[MACE-MPA-0 (machine-learned potential)] AlGa2BAs4 (space group Cm, monoclinic): atomic volume = 21.1 Å3/atom
[Stillinger-Weber (force field)] Hg2SSe (space group P63mc): compression modulus = 59 GPa
[rev-vdW-DF2] MnOF (space group Pnma, orthorhombic), under biaxial strain of -1% in the (100) plane: N(E) within ~0.4 eV of E_F = 0.214 states/eV per atom, spin polarization near E_F = 98.37 %, largest on-site spin moment = 3.698 Bohr magnetons, strain energy per atom = 2.161 meV atom⁻¹, avg. in-plane stress (+ = tension) = -2.721 GPa
[MACE-MPA-0 (machine-learned potential)] ZrPd3Si2Ge2 (space group Pm): compression modulus = 104 GPa
[PBEsol] AlTiBi2O6 (space group P4/mmm, tetragonal), external pressure of 6 GPa: atomic volume = 11.2 Å3/atom
[PBE] NiCo2Ir (space group P3m1, trigonal), +1% strain applied along the [1-100] axis: length of lattice vector a = 2.634 Å, c = 16.33 Å, calculated density = 12.57 g/cm^3, mean nearest-neighbour (NN) spacing = 2.496 Å, distance from iridium to the closest atom in its first coordination shell = 2.600 Å, d_max from Ir to its first coordination shell = 2.634 Å
[PBE] Al8EuSr (space group Cmmm, orthorhombic), under biaxial strain of -4.5% in the (001) plane, other dimensions fixed: mean nearest-neighbour (NN) spacing = 2.666 Å, distance from europium to the closest atom in its first coordination shell = 3.217 Å, d_max from Eu to its first coordination shell = 3.430 Å
[PBEsol] ordered Mg0.5Zn0.5Te (space group R3m, rhombohedral), -0.5% strain applied along the [11-20] axis: strain energy per atom = 0.123 meV atom⁻¹, applied uniaxial stress (σ > 0 for tension) = -0.238 GPa
[PBE] ordered GaAs0.5Sb0.5 (space group P3m1, trigonal), under biaxial strain of +3% in the (0001) plane, other dimensions fixed: strain energy per atom = 17.82 meV atom⁻¹, avg. in-plane stress (+ = tension) = 3.308 GPa
[PBEsol] MnS2 (space group Pa-3): calculated density = 4.897 g/cm^3, mean nearest-neighbour (NN) spacing = 2.261 Å, length of lattice vector a = 5.446 Å, average S-site bond length (4 nearest neighbors) = 2.265 Å; vs measured: MnS2 (hauerite (pyrite type), Pa-3): density 3.463 g/cm³ (natural mineral, specific gravity)
[PBEsol] BiSbS3, ultrathin sheet: effective mass of electrons = 0.15 m₀
[HSE06@PBE] A-type La2O3, under biaxial strain of -1.6% in the (0001) plane: calculated direct band gap = 5.850 eV; vs measured: La2O3 (C-form, Ia-3): optical gap 5.6 eV (film, onset of strong absorption, UV absorption edge)
[PBE] Heusler SnCuNi2, +1.2% strain applied along the [111] axis: atomic volume = 13.5 Å3/atom; vs measured: unstrained SnCuNi2 (Fm-3m): volume 13.05 Å³/atom (diffraction)
[PBE] Ta2Se5 (space group C2/m, monoclinic): atomic volume = 35.5 Å3/atom
[PBE+D3(BJ)] BiHg2Br (space group R-3m, rhombohedral): atomic volume = 29.5 Å3/atom
[PBE] Sc2O3 (space group P-3m1, trigonal) (remark: doubtful: the cell is unstable against strain in DFT): single-crystal elastic constant C11 = 278.5 GPa, single-crystal elastic constant C12 = 158.4 GPa, single-crystal elastic constant C13 = 121.2 GPa, single-crystal elastic constant C33 = 193.4 GPa, single-crystal elastic constant C44 = 85.93 GPa